Computed values

When CdPd4Sc (space group F-43m) (on the lattice of ScCdNi4) is calculated with DFT-HSE06, the calculated band-gap energy is 0.00 eV.
We ran DFT-PBEsol on In7As2P5 (space group R3m) and found that its calculated band-gap energy is 0.16 eV.
We ran DFT-PBEsol on Cd2PbS3 (space group Imm2) and found that its calculated band-gap energy is 1.72 eV.
We ran DFT-HSE06 on Mg2Si (space group Fm-3m) (+3% shear strain between [001] and [110]) and found that its calculated band-gap energy is 0.44 eV. Measurements on unstrained Mg2Si (antifluorite, Fm-3m) find a band gap of 0.77 eV (0 K).
When Pt2S2Te4Zr (space group P3m1) (at 1.5 GPa) is calculated with r2SCAN+rVV10, the calculated band-gap energy is 0.00 eV.
When PdSn2 (space group Fm-3m) is calculated with DFT (LDA), the calculated band-gap energy is 0.00 eV. Experiment gives PdSn2 (I41/acd) a band gap of 0 eV (a metal, no gap).
We ran DFT-PBEsol on GeSi5C5Sn (space group P3m1) (at 20 GPa) and found that its calculated band-gap energy is 0.00 eV.
We ran DFT (LDA) on Cd4S3Se2Sr (space group Immm) (remark: doubtful: the gap is so narrow that the bands may be crossed or inverted) and found that its calculated band-gap energy is 0.11 eV.
We ran r2SCAN0 on Li2YSbTe2Se2 (space group P2/m) and found that its calculated band-gap energy is 1.86 eV.
When InGa5Bi6 (space group P3m1) (at 8 GPa) is calculated with DFT-HSE06, the calculated band-gap energy is 0.00 eV.
When AlN2Y (space group P3m1) (+3% uniaxial strain along [1-100]) is calculated with QSGW, the calculated band-gap energy is 3.44 eV.
We ran DFT-HSE06 on Mo2NbSe2Te4 (space group P3m1) (-4.5% biaxial strain in the (0001) plane, other dimensions held) and found that its calculated band-gap energy is 0.00 eV.